titanium monohydride (TiH) (Fm-3m), neutral H interstitial, 54-atom supercell | WC | DOS within ~0.4 eV of E_F: 0.833 states/eV per atom
NbTiSi4 (Pmma) | PBEsol | DOS within ~0.4 eV of E_F: 0.358 states/eV per atom
NbTaC2 (R-3m), substitutional Sc impurity at the Nb site, 1-in-7 replacement | PBE | DOS within ~0.4 eV of E_F: 0.324 states/eV per atom
Zn2CaSb2 (P-3m1), substitutional As impurity at the Sb site, 1-in-12 replacement | vdW-DF-cx | DOS within ~0.4 eV of E_F: 0.037 states/eV per atom
Mo3NbS5Se3 (P3m1) | PBE+D3(BJ) | DOS within ~0.4 eV of E_F: 0.203 states/eV per atom
V3GeN (Cmcm), O substituting for N, 1 in 6 | LDA | DOS within ~0.4 eV of E_F: 0.800 states/eV per atom
TiZr2HfN4 (Pmm2), neutral antisite Zr on the Hf sublattice, 32-atom supercell | r2SCAN | DOS within ~0.4 eV of E_F: 0.346 states/eV per atom
Al2NiRu (P4/mmm), substitutional Cu impurity at the Ru site, 1-in-8 replacement | PBEsol | DOS within ~0.4 eV of E_F: 0.374 states/eV per atom
pentatantalum trisilicide (Ta5Si3) (Fmmm), substitutional Ge impurity at the Si site (10-fold site), 1-in-12 replacement | PBEsol | DOS within ~0.4 eV of E_F: 0.347 states/eV per atom
CuPt-ordered Ga2AsSb (R3m), neutral Li interstitial, 52-atom cell | PW91 (remark: doubtful) | DOS within ~0.4 eV of E_F: 0.076 states/eV per atom
Ga2Al4In2As5N3 (Pm) | r2SCAN | DOS within ~0.4 eV of E_F: 0.055 states/eV per atom | excess enthalpy over a mechanical mixture of Pm In2Ga6As5N3 and Pm In2Al6As5N3: 31.49 meV atom⁻¹
Cd2SSe (R-3m), neutral vacancy on the S sublattice, 28-atom supercell | PBE | DOS within ~0.4 eV of E_F: 0.125 states/eV per atom
MoW2NbS8 (P3m1), neutral vacancy on the S sublattice (site 7 of 8), 36-atom supercell | vdW-DF-cx | DOS within ~0.4 eV of E_F: 0.252 states/eV per atom
AlTi4C2Sb (P-6m2) | PBE | DOS within ~0.4 eV of E_F: 0.498 states/eV per atom
cadmium tin phosphide (CdSnP2) (R3m), substitutional Ag impurity at the Cd site, 1-in-7 replacement | PBEsol | DOS within ~0.4 eV of E_F: 0.194 states/eV per atom
TiIrO4 (Cmmm) | SCAN | DOS within ~0.4 eV of E_F: 0.343 states/eV per atom
Pt2GeSi (P21/m), substitutional Zn impurity at the Pt site (site 2 of 2), 12.5% Zn substitution | PBE | DOS within ~0.4 eV of E_F: 0.321 states/eV per atom
ZnSn3O4 (Pm-3m) | RPBE | DOS within ~0.4 eV of E_F: 0.176 states/eV per atom
anatase-type iridium dioxide, neutral interstitial N, 30-atom supercell | r2SCAN+D3(BJ)-ATM | DOS within ~0.4 eV of E_F: 0.468 states/eV per atom
Co4YB (P6/mmm) | PBEsol | DOS within ~0.4 eV of E_F: 1.145 states/eV per atom | spin polarization near the Fermi level: -51.50 % | largest single-site spin moment (m_max): 1.533 Bohr magnetons [measured: ordered moment 0.6 μB (powder, for Co, neutron diffraction)]
Zr2Hf2C3N (R-3m), substitutional Cl impurity at the C site (next to 3 Hf and 3 Zr), 1-in-12 replacement | PBEsol | DOS within ~0.4 eV of E_F: 0.250 states/eV per atom
Pt3TeSSe4 (Cm), neutral antisite Te on the Pt sublattice (next to 2 S and 4 Se), 27-atom supercell | rev-vdW-DF2 | DOS within ~0.4 eV of E_F: 0.316 states/eV per atom
W3TaS8 (Cm) | PBE+D3(BJ) (remark: doubtful) | DOS within ~0.4 eV of E_F: 0.229 states/eV per atom
MoHfSe3Te (P3m1), neutral antisite Te on the Mo sublattice, 24-atom supercell | rev-vdW-DF2 | DOS within ~0.4 eV of E_F: 0.586 states/eV per atom